r2SCAN+U gives CrGeLiO4 (Cmcm, no. 63) a mean atomic volume of 10.0 Å3/atom.
r2SCAN gives Pb3Se3Ta2 (P-6m2, no. 187) (NSP calculation) a mean atomic volume of 24.6 Å3/atom.
r2SCAN predicts that CoHf2Ni (Fm-3m, no. 225) has a mean atomic volume of 15.8 Å3/atom.
r2SCAN gives AlScSi (Cmmm, no. 65) a mean atomic volume of 16.9 Å3/atom.
r2SCAN+rVV10 gives Pb2OICl (Cmme) a mean atomic volume of 26.9 Å3/atom.
r2SCAN+rVV10 predicts that CaK2S5Sc2 (P21/m, no. 11) has a mean atomic volume of 22.9 Å3/atom.
Experimentally, CoF3 (R-3c) has a volume of 12.09 Å³/atom (diffraction). r2SCAN+U gives CoF3 (C2/m) a mean atomic volume of 16.6 Å3/atom.
r2SCAN+rVV10 gives OTeTi (P4/nmm, no. 129) a mean atomic volume of 17.8 Å3/atom.
PBE predicts that Mo5Si2P (Fmmm) has a mean atomic volume of 14.2 Å3/atom.
r2SCAN+rVV10 gives AuBr2Rb (I-42m, no. 121) a mean atomic volume of 32.9 Å3/atom.
r2SCAN+rVV10 gives Au2Br6ClRb (Cc, no. 9) a mean atomic volume of 30.8 Å3/atom.
r2SCAN predicts that Cs2ScTaTe6 (Fm-3m) has a mean atomic volume of 35.9 Å3/atom.
r2SCAN+U gives As2F13K3Mn2 (C2/m, no. 12) a mean atomic volume of 15.4 Å3/atom.
PBE predicts that B2CaCo2 (I4/mmm, no. 139) has a mean atomic volume of 12.6 Å3/atom.
r2SCAN gives AuEuPd2 (P4/mmm, no. 123) a mean atomic volume of 18.6 Å3/atom.
r2SCAN+U gives FeLi2O3 (Immm, no. 71) a mean atomic volume of 8.3 Å3/atom.
PBE predicts that Hg3Si5Te12 (R3, no. 146) (NSP calculation) has a mean atomic volume of 64.3 Å3/atom.
r2SCAN gives CdThTl2 (P4/mmm, no. 123) a mean atomic volume of 26.9 Å3/atom.
PBE gives GaNb5Zr2 (P4/mmm, no. 123) a mean atomic volume of 18.9 Å3/atom.
vdW-DF3-opt2 predicts that ClPZr (Pmmn, no. 59) has a mean atomic volume of 23.3 Å3/atom.
When PdS (P42/m) is measured, the volume is 17.08 Å³/atom (diffraction). r2SCAN predicts that PdS (P42/mmc, no. 131) has a mean atomic volume of 18.9 Å3/atom.
rev-vdW-DF2 predicts that LiSnP (P63mc) has a mean atomic volume of 21.9 Å3/atom.
r2SCAN+D4 predicts that AsHg3ISe4 (P31c, no. 159) has a mean atomic volume of 29.7 Å3/atom.
PBE predicts that GdPdTe (F-43m) has a mean atomic volume of 25.4 Å3/atom.
r2SCAN gives Ti8P15 (Pm) a mean atomic volume of 14.6 Å3/atom.
r2SCAN predicts that LiMn2Ge (Cmcm) has a mean atomic volume of 14.3 Å3/atom.
PBE gives AgSeS3 (C2) a mean atomic volume of 30.0 Å3/atom.
PBE gives Rb2Au2Hg (Ibam) a mean atomic volume of 40.3 Å3/atom.
PBE gives Cr5RuB4 (P4/m) a mean atomic volume of 9.2 Å3/atom.
r2SCAN gives GeMgSc (P-62m, no. 189) a mean atomic volume of 19.6 Å3/atom.
Experimentally, AuLaO3 (Pbcm) has a volume of 15.02 Å³/atom (diffraction). HSE06 predicts that AuLaO3 (P2/c, no. 13) has a mean atomic volume of 14.8 Å3/atom.
r2SCAN+U gives Ba3MnNbO7 (I4mm, no. 107) a mean atomic volume of 14.8 Å3/atom.